Calculated properties

[r2SCAN+SOC] tetragonal HfTa2WO10 (P4mm): V/N = 14.3 A^3/atom
[r²SCAN] RhCu4Al3 (P3m1): V/N = 13.2 A^3/atom
[r2SCAN+rVV10] orthorhombic Ag5Pt (Cmmm): V/N = 16.5 A^3/atom
[PBEsol] rhombohedral Na2PbSnCl6 (R3), -2% uniaxial strain along [0001]: V/N = 27.8 A^3/atom
[PET-MAD-S 1.6 (machine-learned potential)] orthorhombic La2Pt4Zn3Ag (C222): V/N = 19.7 A^3/atom
[optB86b-vdW] cubic IrRhCdGa (F-43m): V/N = 15.2 A^3/atom
[PBEsol] AuTi2As3 (P-4m2): V/N = 16.9 A^3/atom
[mBEEF] tetragonal MgLa2SiO6 (I4/m), +1.2% biaxial strain in the (001) plane: V/N = 11.2 A^3/atom
[r²SCAN] tetragonal ordered Hf0.5Ti0.5IrZnGa (P-4m2): V/N = 15.0 A^3/atom
[r2SCAN+D3(BJ)+SOC] Cd2HgMgTe4 (Pmm2): V/N = 34.2 A^3/atom
[GAM] orthorhombic Cu2GeSe2Te (Imm2): V/N = 25.7 A^3/atom
[r²SCAN] fcc Ag, -2% uniaxial strain along [110]: V/N = 17.2 A^3/atom; vs expt.: unstrained Ag (Fm-3m): volume = 16.87 Å³/atom (diffraction)
[PBEsol] orthorhombic YRhC2 (Amm2), +1% uniaxial strain along [010]: V/N = 13.0 A^3/atom
[MS0] orthorhombic BaLa2Zn2 (Cmmm): V/N = 33.0 A^3/atom
[LDA] CaSr3S4 (P4/mmm), -1.5% biaxial strain in the (100) plane: V/N = 24.5 A^3/atom
[LDA] trigonal InGa4BP6 (P3m1): V/N = 19.1 A^3/atom
[PBEsol+D3(BJ)] rhombohedral SrCdS2O8 (R-3): V/N = 12.1 A^3/atom
[LDA] trigonal SrCd2F6 (P-31m): V/N = 15.6 A^3/atom
[r²SCAN] monoclinic CdGe2Sn3Se6 (C2/m): V/N = 25.2 A^3/atom
[PET-OMAD-S (machine-learned potential)] orthorhombic PtBiTe (Pmn21), +0.8% uniaxial strain along [001]: V/N = 25.9 A^3/atom
[PBEsol] rhombohedral ScInS2 (R3m), -2.4% biaxial strain in the (0001) plane: V/N = 20.7 A^3/atom
[LDA] tetragonal Hf2PtH2 (I4/mmm): V/N = 12.0 A^3/atom
[r²SCAN] monoclinic Pb3CdSe4 (C2/m), -2.25% biaxial strain in the (010) plane: V/N = 27.1 A^3/atom
[AM05] rock-salt GaTe (Fm-3m): V/N = 25.1 A^3/atom; vs expt.: GaTe (C2/m): volume = 29.94 Å³/atom (diffraction)
[r²SCAN] monoclinic Sn2Bi2TeS4 (Cm): V/N = 29.4 A^3/atom
[HSE06+D3(BJ)] monoclinic Cd4Sb3AsBr4 (Cm): V/N = 29.5 A^3/atom
[vdW-DF] monoclinic HgPtCl6 (C2/m), +1.5% uniaxial strain along [001]: V/N = 27.1 A^3/atom
[HISS] tetragonal Ti3BC3 (P4/mmm): V/N = 9.7 A^3/atom
[EAM (force field)] Ti3Mo2Al (P4/mmm) (remark: doubtful: it relaxed to a cell whose proportions differ from the given one's by over 8%): V/N = 16.9 A^3/atom
[PBEsol] LaSF (P4/nmm): V/N = 18.4 A^3/atom; vs expt.: volume = 19.09 Å³/atom (diffraction)
[r2SCAN-L] rhombohedral CdIn4P4Se (R3m): V/N = 26.5 A^3/atom
[WC] cubic MoCu2 (Fd-3m): V/N = 12.6 A^3/atom